Simulation summary

formula & space group & case & functional & remark & result & experimental value \\
\hline
SrSi$_7$As$_{10}$ & P1, no. 1 & - & DFT (r2SCAN) & - & r2SCAN electronic dielectric constant 11.52 & - \\
Ni$_5$Ir & C2/m, no. 12 & - & DFT (PBEsol) & - & shear modulus 108 GPa; tensile modulus 283 GPa & - \\
Ag$_4$In$_3$(AsSe$_6$O$_{24}$)(SeO$_4$)$_2$(42-1) surface & C2/m, no. 12 & - & DFT (r2SCAN) & - & surface energy γ 0.36 J/m² & - \\
Ti$_4$VSi$_3$(211) surface & I4/mcm, no. 140 & - & DFT (r2SCAN) & - & electron work function 3.37 eV & - \\
MgWRu2 & Fm-3m & (110) surface & RPBE & - & H adsorption energy (RPBE) -0.69 eV; CO adsorption energy using the revised PBE functional of Hammer, Hansen and Nørskov -1.973 eV; E$_{ads}$(H) − E$_{ads}$(CO) (RPBE) 1.29 eV & - \\
VNiGe & Pnma & - & DFT (r2SCAN) & - & formation energy per atom -0.40 eV/atom & - \\
BaCaAlF7 & P2/c & - & r2SCAN+rVV10 & - & atomic volume 13.2 Å³ per atom & volume 13.59 Å³/atom (293 K, diffraction) \\
Ag2HgSSnTe3 & Cm, No. 8 & - & r2SCAN with spin-orbit coupling & - & r2SCAN spin splitting at the conduction band minimum 101 meV; linear spin-splitting coefficient at the conduction band minimum (r2SCAN) 2.31 eV Å; Rashba character of the spin texture around the conduction band minimum in r²SCAN 86 %; proportion of conduction band edge spin polarization along one axis, r2SCAN meta-GGA 74 %; r²SCAN-calculated overall uniaxial share of spin polarisation at the conduction band edge 69 %; valence-band-edge valley splitting calculated with r²SCAN 0.000 meV & - \\
Sn$_3$WO$_6$ & C2/c, no. 15 & - & HSEsol & - & theoretical minimum vertical gap between the valence and conduction bands 2.67 eV; theoretical electronic band gap E$_g$ with SOC included 2.65 eV; ρ$_{calc}$ 6.47 g/cm³; decomposition energy ΔE$_d$ (compound minus competing phases) 49 meV/atom & - \\
NeNi$_{32}$Ge$_{16}$Si$_{16}$ & P1, no. 1 & spin polarisation off & DFT (r2SCAN) & - & ρ$_{calc}$ 7.04 g/cm³; crystal binding energy relative to isolated atoms 4.67 eV/atom; density of states at the Fermi level 0.315 per eV per atom & - \\
AgMnO$_4$ (silver(I) permanganate) & P2$_1$/c, no. 14 & - & DFT (r2SCAN) & - & magnetic moment 0.00 μB/atom & - \\
La$_3$SiO$_2$N$_3$(111) surface & Fmm2, no. 42 & - & DFT (r2SCAN) & may be polar & surface energy γ 1.50 J/m² & - \\
Cu$_8$Ir(BC$_2$N$_2$)(BC$_4$N$_4$)$_7$(CN)N & P1, no. 1 & - & DFT (r2SCAN) & - & shear modulus 7 GPa; tensile modulus 21 GPa & - \\
Zn$_{26}$GaS$_{27}$ & F-43m, no. 216 & - & r2SCANh & the magnetic order is undecided & maximum on-site magnetic moment 0.14 μ_B; magnetic polarization J 0.01 T & - \\
LaMoO$_4$ & I4$_1$/a, no. 88 & - & hybrid DFT (HSE06) & - & theoretical minimum vertical gap between the valence and conduction bands 1.90 eV; ρ$_{calc}$ 5.84 g/cm³; decomposition energy ΔE$_d$ (compound minus competing phases) 25 meV/atom & - \\
CaCuIn$_3$ & Pnma, no. 62 & H interstitial defect (H$_{i}$) & DFT (r2SCAN) & - & binding energy (BE) of one additional H atom -0.09 eV; excess volume of the cell with one added H atom over the pristine cell 1.5 Å³; change in total magnetic moment of the cell on adding one H atom 0.00 μ_B & - \\